Calculated properties

HSE06 hybrid DFT gives LaTeO₄F(110) surface (No. 12) (slab thickness = 11.8 Å) a calculated smallest direct gap of 5.165 eV.
HISS predicts that the (110) surface of vacancy-ordered double perovskite Rb2PdBr6 (Fm-3m) (14.6 Å film) has a calculated smallest direct gap of 2.119 eV.
HSE06 hybrid DFT predicts that a two-dimensional (2D) nanosheet of germanium diiodide (No. 164) (1L) has a calculated smallest direct gap of 3.228 eV.
HSEsol gives the (010) surface of MgCdHgTe3 (Cm) (9.2 Å film) a calculated smallest direct gap of 2.119 eV.
In experiments on bulk MgTe (zincblende, F-43m), the band gap is 3.4 eV (direct, low temperature). DFT (PBEsol) predicts that the (010) surface of MgTe (Pmmn) (14.0 Å film) has a calculated smallest direct gap of 2.374 eV.
DFT (PBEsol) gives LaY₃S₆ (No. 11) a calculated smallest direct gap of 0.880 eV.
r2SCAN meta-GGA gives RbAgI₂ (No. 119) a calculated smallest direct gap of 2.757 eV.
DFT (PBEsol) predicts that Ga₃Al₂N₂P₃ (No. 8) (remark: doubtful: the gap is so narrow that the bands may be crossed or inverted) has a calculated smallest direct gap of 0.462 eV.
HSE06 hybrid DFT gives bismuth indate (No. 62) a calculated smallest direct gap of 3.785 eV.
HISS gives MgHg₂ZnS₄ (No. 160) a calculated smallest direct gap of 1.983 eV.
HISS predicts that NaIrS₂ (No. 164) has a calculated smallest direct gap of 3.079 eV.
HSE12s gives Cs2PdS2 (Immm) a calculated smallest direct gap of 2.764 eV.
HSE12+SOC predicts that Y₂PbTe₄ (No. 12) has a calculated smallest direct gap of 1.397 eV and a hole mass (harmonic mean over directions) of 0.375 m_e.
HISS gives Rb₂Cd₂OSe₂(010) surface (No. 12) (slab thickness = 8.5 Å) a calculated smallest direct gap of 2.762 eV.
HSE06 hybrid DFT predicts that Na₃Ca₂TaO₆(001) surface (No. 70) (slab thickness = 4.9 Å) has a calculated smallest direct gap of 3.261 eV.
HISS+SOC gives BaLaAgS₃(010) surface (No. 11) (slab thickness = 4.2 Å) a calculated smallest direct gap of 3.494 eV.
DFT (PBEsol) gives Fr₂NaInF₆(110) surface (No. 225) (slab thickness = 6.4 Å) a calculated smallest direct gap of 4.963 eV.
PBEsol+D3 gives the (100) surface of Cd2HgSSe2 (I-4m2) (6.4 Å film) a calculated smallest direct gap of 1.315 eV.
HISS gives TlHClBr(010) surface (No. 8) (slab thickness = 12.5 Å) a calculated smallest direct gap of 4.749 eV.
HSE12s+SOC predicts that Sr₂HfS₄(100) surface (No. 55) (slab thickness = 14.6 Å) has a calculated smallest direct gap of 2.499 eV.
HSE06 hybrid DFT predicts that Ca₄ZnO₅(110) surface (No. 79) (slab thickness = 10.4 Å) has a calculated smallest direct gap of 3.368 eV.
DFT-LDA predicts that the (100) surface of Al5PSb4 (I-4) (9.5 Å film) has a calculated smallest direct gap of 0.510 eV.
SCAN predicts that potassium monophosphide(100) surface (No. 19) (slab thickness = 15.0 Å) (remark: doubtful: the gap is so narrow that the bands may be crossed or inverted) has a calculated smallest direct gap of 0.052 eV.
HSE06 hybrid DFT gives a film with its surfaces parallel to the (100) planes of RbCaSb (~11 Å thick, outermost Ca replaced by Mg) a calculated smallest direct gap of 1.576 eV.
HSEsol gives CsLiMgS₂(100) surface (No. 119) (slab thickness = 6.2 Å) a calculated smallest direct gap of 2.550 eV.
DFT (PBEsol) predicts that SrTe₃(100) surface (No. 113) (slab thickness = 11.6 Å) has a calculated smallest direct gap of 1.069 eV.
HSE06 hybrid DFT predicts that AgZnVO₄(100) surface (No. 82) (slab thickness = 10.1 Å) has a calculated smallest direct gap of 4.010 eV.
TM predicts that Sn₂Te₅(100) surface (No. 12) (slab thickness = 11.7 Å) has a calculated smallest direct gap of 0.926 eV.
BEEF-vdW gives orthorhombic beryllium silicon nitride(100) surface (No. 33) (slab thickness = 5.0 Å) a calculated smallest direct gap of 2.909 eV.
vdW-DF2 gives Na₂ThAg₂Se₄(001) surface (No. 12) (slab thickness = 13.9 Å) a calculated smallest direct gap of 1.197 eV.
r2SCAN meta-GGA predicts that BaCuAs(110) surface (No. 109) (slab thickness = 4.7 Å) has a calculated smallest direct gap of 0.509 eV.
Experimentally, InSe (P-6m2) has an optical gap of 2.84 eV (film, 1 layer, 300 K, photoluminescence). rev-vdW-DF2 predicts that a two-dimensional (2D) nanosheet of ε-indium monoselenide (3 layers thick) has a calculated smallest direct gap of 0.706 eV.